Crystal & Space group & measured & Method & Result \\
\hline
monoclinic MgP₄O₁₁ & P2₁/c, No. 14 & - & r2SCAN & bandgap pressure coefficient α_P 57.5 meV/GPa; theoretical bandgap volume deformation potential α_V -2.42 eV; theoretical hydrostatic deformation potential of the lowest direct gap (dE/d ln V) -2.68 eV; K 42.0 GPa \\
ZnTiWO6 & P-31c & - & r2SCAN & bandgap pressure coefficient α_P -3.6 meV/GPa; theoretical bandgap volume deformation potential α_V 0.53 eV; theoretical hydrostatic deformation potential of the lowest direct gap (dE/d ln V) 1.37 eV; K 146 GPa \\
Ba2FeS3 & Pnma & - & r2SCAN+rVV10 & bandgap pressure coefficient α_P -13.4 meV/GPa; theoretical bandgap volume deformation potential α_V 0.68 eV; theoretical hydrostatic deformation potential of the lowest direct gap (dE/d ln V) 0.57 eV; logarithmic derivative of the magnetic moment with respect to volume 0.16; K 50.5 GPa \\
monoclinic LaAsP₄ & P2₁/m, No. 11 & - & r2SCAN & bandgap pressure coefficient α_P -7.4 meV/GPa; theoretical bandgap volume deformation potential α_V 0.39 eV; K 53.2 GPa \\
monoclinic Li₄FeRuO₆ & C2, No. 5 & - & r2SCAN+U & bandgap pressure coefficient α_P -13.0 meV/GPa; theoretical bandgap volume deformation potential α_V 1.39 eV; theoretical hydrostatic deformation potential of the lowest direct gap (dE/d ln V) 1.40 eV; logarithmic derivative of the magnetic moment with respect to volume 0.14; K 107 GPa \\
tetragonal Ca₂Al₂SiO₇ & P4̄2₁m, No. 113 & Ca2Al2SiO7 (alloy, P-421m): bulk modulus = 106.1 GPa (synchrotron X-ray diffraction) & r2SCAN & bandgap pressure coefficient α_P 36.6 meV/GPa; theoretical bandgap volume deformation potential α_V -4.08 eV; theoretical hydrostatic deformation potential of the lowest direct gap (dE/d ln V) -4.11 eV; K 111 GPa \\
InCrTeO6 & P-31c & - & r2SCAN+U & bandgap pressure coefficient α_P 35.5 meV/GPa; theoretical bandgap volume deformation potential α_V -6.06 eV; theoretical hydrostatic deformation potential of the lowest direct gap (dE/d ln V) -6.22 eV; logarithmic derivative of the magnetic moment with respect to volume 0.11; K 171 GPa \\
monoclinic W₂O₂Te₃Se₄Cl₈ & Cc, No. 9 & - & r2SCAN+U+rVV10 & bandgap pressure coefficient α_P -211 meV/GPa; theoretical bandgap volume deformation potential α_V 4.20 eV; theoretical hydrostatic deformation potential of the lowest direct gap (dE/d ln V) 4.21 eV; logarithmic derivative of the magnetic moment with respect to volume 0.10; K 19.9 GPa \\